DFT results

| formula | symmetry | functional | cell volume per atom [Å³/atom] | experiment |
|---|---|---|---|---|
| TiMo | #59 | PET-OMat-S (machine-learned potential) | 16.2 | - |
| Mg2Hg2SeS3 | Pm | DFT (r2SCAN) | 25.1 | - |
| Cu4Mo3WO14 | P1 | DFT (r2SCAN) | 12.3 | - |
| PtNiCu2Al6 | Cm | DFT (r2SCAN) | 14.7 | - |
| ScPtSn | #189 | WC | 19.2 | ScPtSn (P-62c): volume 19.13 Å³/atom (diffraction) |
| MoAlGe | #42 | DFT-PBEsol | 14.9 | - |
| Sr3Lu2O5Te | P4/mmm | DFT (r2SCAN) | 19.0 | - |
| Ge4Si9C | #8 | hybrid DFT (HSE06) | 19.1 | - |
| ScInBiO2 | #107 | DFT (r2SCAN) | 18.3 | - |
| Sc6Zn5Si | #65 | DFT (r2SCAN) | 18.2 | - |
| Nb3V | Fm-3m | DFT-PBEsol | 16.4 | - |
| baddeleyite-type scandium oxide fluoride | - | DFT-PBEsol | 11.4 | volume 11.46 Å³/atom (diffraction) |
| Mg2ZnO3 | #65 | DFT-PBEsol | 9.5 | - |
| Na2TeI6 | R-3 | rVV10 | 38.3 | - |
| B4P2AsSb | #8 | hybrid DFT (HSE06) | 13.5 | - |
| ordered Hf2.5Ti0.5Rh2 | #123 | DFT-PBEsol | 17.2 | - |
| Nb3GaN | #63 | DFT-PBEsol | 14.2 | - |
| Hf3Ti3Si4 | Amm2 | DFT-PBEsol | 16.2 | - |
| Mg2TaN3 | #12 | DFT-PBEsol | 10.3 | - |
| SrCaNiZn | R3m | DFT-PBEsol | 27.9 | - |
| SrAlGa5 | #99 | MACE-MPA-0 (machine-learned potential) | 21.6 | - |
| Sc6As2Se3S | C2 | DFT (r2SCAN) | 20.0 | - |
| Ta3Si | #82 | DFT-PBEsol | 16.6 | - |
| RbCdSbBr6 | #149 | optPBE-vdW | 37.9 | - |
| Cd3Hg2STe4 | #160 | hybrid DFT (HSE06) | 33.3 | - |
| Cd5ZnS4Se2 | Pmm2 | DFT (r2SCAN) | 25.5 | - |
| VPt8 | I4/mmm | DFT-PBEsol | 14.7 | - |
| SrPb2O2Br2 | #2 | r2SCAN+rVV10 | 25.4 | - |
| RaSr2F6 | #139 | r2SCAN+rVV10 | 17.7 | - |
| BaLaAu4 | #191 | MACE-MPA-0 (machine-learned potential) | 27.3 | - |
| Pt3SSe2Te3 | #8 | r2SCAN+rVV10 | 22.2 | - |
| Zr6VNiO2 | #38 | DFT (r2SCAN) | 16.6 | - |